## CuO₂ in No. 63
PBE+D3(BJ) results
lattice constant a: 2.824 Å
lattice constant b: 9.769 Å
lattice constant c: 4.204 Å
density: 5.472 g/cm³
mean distance to the nearest neighbour: 1.881 Å

## Sn₃GeSi₂N₈ in No. 6, -2% [001] uniaxial strain
HSE06@PBE results
calculated smallest direct gap: 2.375 eV

## Fe₅Pd₄Pt in No. 123
PET-OMat-S (machine-learned potential) results
bulk modulus: 149 GPa

## Y₂BiO₂ in No. 139, (001) plane strained biaxially by -0.75%
DFT (PBE) results
remark: doubtful
density of states within about 0.2 eV of the Fermi level: 0.119 states/eV per atom

## InB₂N₃ in No. 42
DFT (LDA) results
electron effective mass: 0.39 m_e

## Li₂AgAl₃O₆ in No. 12, (001) plane strained biaxially by -2.4%
DFT (PBE) results
lattice constant a: 10.40 Å
lattice constant b: 2.805 Å
lattice constant c: 8.719 Å
density: 4.483 g/cm³
mean distance to the nearest neighbour: 1.980 Å
shortest distance from Al to its first shell of neighbours: 1.860 Å

## Ca₄Bi₂PN in No. 38, at the lattice parameters of Sr₄Bi₂PN
LDA+SOC results
density of states within about 0.2 eV of the Fermi level: 0.272 states/eV per atom

## L21 TaRu₂Al, at p = 15 GPa
DFT (PBE) results
density of states within about 0.2 eV of the Fermi level: 0.037 states/eV per atom

## trigonal Se in P3221
r2SCAN+rVV10 results
volume: 26.8 Å³/atom
experiment: volume 26.10 Å³/atom (diffraction)

## ZrTi₃Si₄ in No. 6
PET-OMat-S (machine-learned potential) results
bulk modulus: 142 GPa

## YIn₂GaP₄ in No. 25
DFT (PBE) results
density of states within about 0.2 eV of the Fermi level: 0.460 states/eV per atom

## KCO₂ in No. 55, +1.5% [010]/[001] shear strain
revPBE results
electron effective mass: 1.65 m_e

## AuBi₄ in No. 125
DFT (PBE) results
density: 11.40 g/cm³
mean distance to the nearest neighbour: 3.047 Å
lattice constant a: 6.897 Å
lattice constant c: 6.326 Å
mean distance from the Au site to its 8 nearest neighbours: 3.047 Å

## chalcopyrite CuInSe₂ in No. 122, +0.75% [110] uniaxial strain
MACE-MPA-0 (machine-learned potential) results
energy relative to the unstrained cell: 0.230 meV/atom
uniaxial stress, positive in tension: 0.387 GPa

## InGaAsSb in No. 6, -4.5% biaxial strain in (010), no Poisson relaxation
DFT (LDA) results
calculated band gap: 0.00 eV

## CdSiMoO₆ in No. 149
BLYP results
volume: 12.1 Å³/atom

## Tc₂Al in No. 139, -2.25% [001] uniaxial strain
DFT (PBEsol) results
volume: 13.7 Å³/atom

## Cd₄HgSe₅ in No. 82
MACE-MPA-0 (machine-learned potential) results
elastic constant C44: 19.17 GPa

## ScPb2TaO6 in Pmm2
hybrid DFT (HSE06) results
calculated band gap: 3.66 eV

## monoclinic HfO2 in P21/c
SCAN results
calculated smallest direct gap: 4.569 eV
experiment: smallest direct gap 5.61 eV (monoclinic, powder, 300 K, diffuse reflectance)

## TaNbO₄ in No. 65
r2SCAN+rVV10 results
density of states within about 0.2 eV of the Fermi level: 0.435 states/eV per atom

## Cd3B2Ge3C2 in P-6m2
DFT (PBEsol) results
density of states within about 0.2 eV of the Fermi level: 0.328 states/eV per atom

## NaGdO₂ in No. 141, (001) plane strained biaxially by +1%
LDA+U results
largest spin moment on one atom: 6.861 μB

## WSSe, two-dimensional (2D) nanosheet, uniaxially strained in-plane by +3%, normal to a shortest lattice vector
DFT (PBEsol) results
hole mass (harmonic mean over directions): 0.413 m_e
energy relative to the unstrained cell: 10.28 meV/atom
uniaxial stress, positive in tension: 3.664 N/m

## Zn₂SnSiO₆ in No. 146
DFT (PBEsol) results
volume: 10.2 Å³/atom

## Sc₂Te₃, two-dimensional (2D) nanosheet, +1% uniaxial strain along the shortest lattice vector
DFT (PBE) results
electron affinity: 4.72 eV

## alpha-LiAlO2 in R-3m, +0.5% uniaxial strain along [0001]
GW (G0W0 from PBE) results
calculated band gap: 9.26 eV

## rock-salt HgTe in No. 225
PBE+D3(BJ) results
density of states within about 0.2 eV of the Fermi level: 0.599 states/eV per atom
mean Fermi velocity: 7.748 10⁵ m/s

## SnGe₃O₈ in No. 47
DFT (PBE) results
lattice constant a: 2.995 Å
lattice constant b: 6.460 Å
lattice constant c: 6.509 Å
density: 6.127 g/cm³
mean distance to the nearest neighbour: 1.927 Å
shortest distance from Ge to its first shell of neighbours: 1.881 Å

## Sn2FeTaO6 in Fm-3m
SevenNet-l3i5 (machine-learned potential) results
remark: not the ground state
volume: 12.9 Å³/atom

## BaSrTi₂O₆ in No. 8
DFT (PBEsol) results
lattice constant a: 5.578 Å
lattice constant b: 5.569 Å
lattice constant c: 7.874 Å
density: 5.657 g/cm³
mean distance to the nearest neighbour: 2.052 Å
β of the conventional cell: 90.13 °

## Fe₂SbTe in No. 187, -0.8% [0001] uniaxial strain
hybrid DFT (HSE06) results
magnetic moment: 1.12 μB/atom